dioptase (CuSiO3·H2O) was studied in PBE0, where its isotropic shear modulus equals 45.3 GPa, its isotropic Young's modulus equals 118 GPa, its isotropic Poisson's ratio equals 0.301, its elastic constant C11 equals 160 GPa, its elastic constant C12 equals 72.4 GPa and its elastic constant C13 equals 61.8 GPa.
Within LAK, La2Zr2O7 (space group Fd-3m) is found to have an isotropic shear modulus of 87.5 GPa, an isotropic Young's modulus of 223 GPa, an isotropic Poisson's ratio of 0.274, an elastic constant C11 of 276 GPa, an elastic constant C12 of 109 GPa and an elastic constant C13 of 109 GPa. In the lab, it shows a shear modulus of 94.2 GPa (pyrochlore, ceramic, 298 K, fully dense value, ultrasonic pulse-echo), a Young's modulus of 239 GPa (powder) and a Poisson's ratio of 0.28.
Within rVV10, diaspore (AlHO2) (space group Pnma) is found to have an isotropic shear modulus of 109 GPa, an isotropic Young's modulus of 262 GPa, an isotropic Poisson's ratio of 0.203, an elastic constant C11 of 307 GPa, an elastic constant C12 of 91.6 GPa and an elastic constant C13 of 73.8 GPa. As measured, it has a shear modulus of 117.2 GPa (by Brillouin spectroscopy, on a single crystal).
Within revPBE+D3, sanmartinite (O4WZn) is found to have an isotropic shear modulus of 50.1 GPa, an isotropic Young's modulus of 135 GPa, an isotropic Poisson's ratio of 0.342, an elastic constant C11 of 217 GPa, an elastic constant C12 of 96.9 GPa and an elastic constant C13 of 110 GPa.